Simulation summary

Crystal & Space group & Case & Functional & Remark & Volume [Å³ per atom] & observed \\
\hline
MnGeO4 & Cmmm & -1% biaxial strain in the (001) plane & PET-OMat-S (machine-learned potential) & - & 9.6 & - \\
Na₆LiAgS₄ & C2/m, no. 12 & - & PBEsol & - & 22.8 & - \\
Sr₂TiCrTe₆ & P3̄m1, no. 164 & - & MACE-MPA-0 (machine-learned potential) & - & 31.1 & - \\
HfWTi2O8 & Pmm2 & +0.75% biaxial strain in the (001) plane & PET-MAD-S 1.6 (machine-learned potential) & doubtful: it relaxed to a cell whose proportions differ from the given one's by over 8% & 17.2 & - \\
Au₂CuIn & P4/mmm, no. 123 & (001) plane strained biaxially by +1% & PET-MAD-S 1.6 (machine-learned potential) & - & 17.0 & - \\
GaBNAs & P6̄m2, no. 187 & ε_[112̄0] = +1%, uniaxial & LDA & - & 15.6 & - \\
rutile tungsten dioxide & P4₂/mnm, no. 136 & - & PBE & - & 11.2 & WO2 (P21/c): volume = 11.09 Å³/atom (diffraction) \\
ZrHfC2 & R-3m & - & PBEsol & - & 12.5 & - \\